DFT results

Task: estimate the r2SCAN, harmonic result for Dy2HfS5 (Pnma).
Answer: lowest optical phonon frequency ω_opt(Γ) in r2SCAN (< 0 if imaginary) 61 cm⁻¹, r2SCAN frequency of the highest-lying Γ phonon before the LO-TO correction 367 cm⁻¹, lowest r2SCAN phonon frequency at zone-boundary points q = G/2 (negative if imaginary) 38 cm⁻¹, phonon ω_min (r2SCAN, negative if imaginary, else 0) 0 cm⁻¹, upper limit of the r2SCAN phonon spectrum 368 cm⁻¹ and mode-averaged phonon frequency ω_avg from the r2SCAN meta-GGA 200 cm⁻¹

Task: estimate the r2SCAN, harmonic result for Ag2HgSiSe4 (I-42m).
Answer: lowest optical phonon frequency ω_opt(Γ) in r2SCAN (< 0 if imaginary) 16 cm⁻¹, r2SCAN frequency of the highest-lying Γ phonon before the LO-TO correction 404 cm⁻¹, lowest r2SCAN phonon frequency at zone-boundary points q = G/2 (negative if imaginary) 9 cm⁻¹, phonon ω_min (r2SCAN, negative if imaginary, else 0) 0 cm⁻¹, upper limit of the r2SCAN phonon spectrum 419 cm⁻¹ and mode-averaged phonon frequency ω_avg from the r2SCAN meta-GGA 141 cm⁻¹

Task: estimate the r2SCAN+rVV10, harmonic result for In2PbTe (I-42d).
Answer: lowest optical phonon frequency ω_opt(Γ) in r2SCAN (< 0 if imaginary) 18 cm⁻¹, r2SCAN frequency of the highest-lying Γ phonon before the LO-TO correction 165 cm⁻¹, lowest r2SCAN phonon frequency at zone-boundary points q = G/2 (negative if imaginary) 17 cm⁻¹, phonon ω_min (r2SCAN, negative if imaginary, else 0) 0 cm⁻¹, upper limit of the r2SCAN phonon spectrum 165 cm⁻¹ and mode-averaged phonon frequency ω_avg from the r2SCAN meta-GGA 94 cm⁻¹

Q: What does r2SCAN+rVV10, harmonic give for Ag2BeSnSe4 (I-4)?
A: The lowest optical phonon frequency ω_opt(Γ) in r2SCAN (< 0 if imaginary) is 23 cm⁻¹, the r2SCAN frequency of the highest-lying Γ phonon before the LO-TO correction is 468 cm⁻¹, the lowest r2SCAN phonon frequency at zone-boundary points q = G/2 (negative if imaginary) is 25 cm⁻¹, the phonon ω_min (r2SCAN, negative if imaginary, else 0) is 0 cm⁻¹, the upper limit of the r2SCAN phonon spectrum is 488 cm⁻¹ and the mode-averaged phonon frequency ω_avg from the r2SCAN meta-GGA is 167 cm⁻¹.

Q: What does r2SCAN+rVV10, harmonic give for Cs2SnAs2 (Ibam)?
A: The lowest optical phonon frequency ω_opt(Γ) in r2SCAN (< 0 if imaginary) is 38 cm⁻¹, the r2SCAN frequency of the highest-lying Γ phonon before the LO-TO correction is 232 cm⁻¹, the lowest r2SCAN phonon frequency at zone-boundary points q = G/2 (negative if imaginary) is -5 cm⁻¹ and the upper limit of the r2SCAN phonon spectrum is 234 cm⁻¹.

Task: estimate the r2SCAN, harmonic result for Ti3CN2 (Immm).
Answer: lowest optical phonon frequency ω_opt(Γ) in r2SCAN (< 0 if imaginary) 241 cm⁻¹, r2SCAN frequency of the highest-lying Γ phonon before the LO-TO correction 658 cm⁻¹, lowest r2SCAN phonon frequency at zone-boundary points q = G/2 (negative if imaginary) 145 cm⁻¹, phonon ω_min (r2SCAN, negative if imaginary, else 0) 0 cm⁻¹, upper limit of the r2SCAN phonon spectrum 697 cm⁻¹ and mode-averaged phonon frequency ω_avg from the r2SCAN meta-GGA 414 cm⁻¹

Q: What does r2SCAN, harmonic give for Pt3Bi2Se2 (I213)?
A: The lowest optical phonon frequency ω_opt(Γ) in r2SCAN (< 0 if imaginary) is 15 cm⁻¹, the r2SCAN frequency of the highest-lying Γ phonon before the LO-TO correction is 223 cm⁻¹, the lowest r2SCAN phonon frequency at zone-boundary points q = G/2 (negative if imaginary) is -13 cm⁻¹, the phonon ω_min (r2SCAN, negative if imaginary, else 0) is -13 cm⁻¹ and the upper limit of the r2SCAN phonon spectrum is 223 cm⁻¹.

Q: What does r2SCAN, harmonic give for Cd6MnO8 (Fm-3m)?
A: The lowest optical phonon frequency ω_opt(Γ) in r2SCAN (< 0 if imaginary) is 64 cm⁻¹, the r2SCAN frequency of the highest-lying Γ phonon before the LO-TO correction is 546 cm⁻¹, the lowest r2SCAN phonon frequency at zone-boundary points q = G/2 (negative if imaginary) is 59 cm⁻¹, the phonon ω_min (r2SCAN, negative if imaginary, else 0) is 0 cm⁻¹, the upper limit of the r2SCAN phonon spectrum is 557 cm⁻¹ and the mode-averaged phonon frequency ω_avg from the r2SCAN meta-GGA is 274 cm⁻¹.

Q: What does r2SCAN, harmonic give for ScNiH4 (Cmc21)?
A: The lowest optical phonon frequency ω_opt(Γ) in r2SCAN (< 0 if imaginary) is 111 cm⁻¹, the r2SCAN frequency of the highest-lying Γ phonon before the LO-TO correction is 1913 cm⁻¹, the lowest r2SCAN phonon frequency at zone-boundary points q = G/2 (negative if imaginary) is 73 cm⁻¹, the phonon ω_min (r2SCAN, negative if imaginary, else 0) is 0 cm⁻¹, the upper limit of the r2SCAN phonon spectrum is 1931 cm⁻¹ and the mode-averaged phonon frequency ω_avg from the r2SCAN meta-GGA is 765 cm⁻¹.

Task: estimate the r2SCAN, harmonic result for AgGaAl4S8 (F-43m).
Answer: lowest optical phonon frequency ω_opt(Γ) in r2SCAN (< 0 if imaginary) 93 cm⁻¹, r2SCAN frequency of the highest-lying Γ phonon before the LO-TO correction 471 cm⁻¹, lowest r2SCAN phonon frequency at zone-boundary points q = G/2 (negative if imaginary) 52 cm⁻¹, phonon ω_min (r2SCAN, negative if imaginary, else 0) 0 cm⁻¹, upper limit of the r2SCAN phonon spectrum 484 cm⁻¹ and mode-averaged phonon frequency ω_avg from the r2SCAN meta-GGA 254 cm⁻¹

Q: What does r2SCAN+D4, harmonic give for Sb8Se3 (R-3m)?
A: The lowest optical phonon frequency ω_opt(Γ) in r2SCAN (< 0 if imaginary) is 19 cm⁻¹, the r2SCAN frequency of the highest-lying Γ phonon before the LO-TO correction is 187 cm⁻¹, the lowest r2SCAN phonon frequency at zone-boundary points q = G/2 (negative if imaginary) is 13 cm⁻¹, the phonon ω_min (r2SCAN, negative if imaginary, else 0) is 0 cm⁻¹, the upper limit of the r2SCAN phonon spectrum is 187 cm⁻¹ and the mode-averaged phonon frequency ω_avg from the r2SCAN meta-GGA is 102 cm⁻¹.

Q: What does r2SCAN, harmonic give for CuGeAsS (R3m)?
A: The lowest optical phonon frequency ω_opt(Γ) in r2SCAN (< 0 if imaginary) is 66 cm⁻¹, the r2SCAN frequency of the highest-lying Γ phonon before the LO-TO correction is 379 cm⁻¹, the lowest r2SCAN phonon frequency at zone-boundary points q = G/2 (negative if imaginary) is 48 cm⁻¹, the phonon ω_min (r2SCAN, negative if imaginary, else 0) is 0 cm⁻¹, the upper limit of the r2SCAN phonon spectrum is 402 cm⁻¹ and the mode-averaged phonon frequency ω_avg from the r2SCAN meta-GGA is 192 cm⁻¹.

Task: estimate the r2SCAN, harmonic result for Ca3AlN3 (P21/c).
Answer: lowest optical phonon frequency ω_opt(Γ) in r2SCAN (< 0 if imaginary) 85 cm⁻¹, r2SCAN frequency of the highest-lying Γ phonon before the LO-TO correction 705 cm⁻¹, lowest r2SCAN phonon frequency at zone-boundary points q = G/2 (negative if imaginary) 63 cm⁻¹, phonon ω_min (r2SCAN, negative if imaginary, else 0) 0 cm⁻¹, upper limit of the r2SCAN phonon spectrum 742 cm⁻¹ and mode-averaged phonon frequency ω_avg from the r2SCAN meta-GGA 339 cm⁻¹

Q: What does r2SCAN, harmonic give for LaYPd4 (Cmcm)?
A: The lowest optical phonon frequency ω_opt(Γ) in r2SCAN (< 0 if imaginary) is 59 cm⁻¹, the r2SCAN frequency of the highest-lying Γ phonon before the LO-TO correction is 182 cm⁻¹, the lowest r2SCAN phonon frequency at zone-boundary points q = G/2 (negative if imaginary) is 25 cm⁻¹, the phonon ω_min (r2SCAN, negative if imaginary, else 0) is 0 cm⁻¹, the upper limit of the r2SCAN phonon spectrum is 182 cm⁻¹ and the mode-averaged phonon frequency ω_avg from the r2SCAN meta-GGA is 116 cm⁻¹.

Task: estimate the r2SCAN, harmonic result for Y2RhSi (Amm2).
Answer: lowest optical phonon frequency ω_opt(Γ) in r2SCAN (< 0 if imaginary) 97 cm⁻¹, r2SCAN frequency of the highest-lying Γ phonon before the LO-TO correction 308 cm⁻¹, lowest r2SCAN phonon frequency at zone-boundary points q = G/2 (negative if imaginary) 66 cm⁻¹, phonon ω_min (r2SCAN, negative if imaginary, else 0) 0 cm⁻¹, upper limit of the r2SCAN phonon spectrum 316 cm⁻¹ and mode-averaged phonon frequency ω_avg from the r2SCAN meta-GGA 155 cm⁻¹

As measured, ZnO (P63mc) has a highest zone-centre phonon of 552 cm⁻¹ (the silent B1 mode, at 10 K, by inelastic neutron scattering, on a single crystal).
Task: estimate the r2SCAN, harmonic result for B3 ZnO.
Answer: lowest optical phonon frequency ω_opt(Γ) in r2SCAN (< 0 if imaginary) 391 cm⁻¹, r2SCAN frequency of the highest-lying Γ phonon before the LO-TO correction 391 cm⁻¹, lowest r2SCAN phonon frequency at zone-boundary points q = G/2 (negative if imaginary) 86 cm⁻¹, phonon ω_min (r2SCAN, negative if imaginary, else 0) 0 cm⁻¹, upper limit of the r2SCAN phonon spectrum 563 cm⁻¹ and mode-averaged phonon frequency ω_avg from the r2SCAN meta-GGA 319 cm⁻¹

Task: estimate the r2SCAN, harmonic result for MgZr2Ga2 (P4/mbm).
Answer: lowest optical phonon frequency ω_opt(Γ) in r2SCAN (< 0 if imaginary) 116 cm⁻¹, r2SCAN frequency of the highest-lying Γ phonon before the LO-TO correction 277 cm⁻¹, lowest r2SCAN phonon frequency at zone-boundary points q = G/2 (negative if imaginary) 54 cm⁻¹, phonon ω_min (r2SCAN, negative if imaginary, else 0) 0 cm⁻¹, upper limit of the r2SCAN phonon spectrum 287 cm⁻¹ and mode-averaged phonon frequency ω_avg from the r2SCAN meta-GGA 177 cm⁻¹

Task: estimate the r2SCAN+rVV10, harmonic result for LiGdCuTe4 (Pmm2).
Answer: lowest optical phonon frequency ω_opt(Γ) in r2SCAN (< 0 if imaginary) 28 cm⁻¹, r2SCAN frequency of the highest-lying Γ phonon before the LO-TO correction 483 cm⁻¹, lowest r2SCAN phonon frequency at zone-boundary points q = G/2 (negative if imaginary) 12 cm⁻¹, phonon ω_min (r2SCAN, negative if imaginary, else 0) 0 cm⁻¹, upper limit of the r2SCAN phonon spectrum 485 cm⁻¹ and mode-averaged phonon frequency ω_avg from the r2SCAN meta-GGA 127 cm⁻¹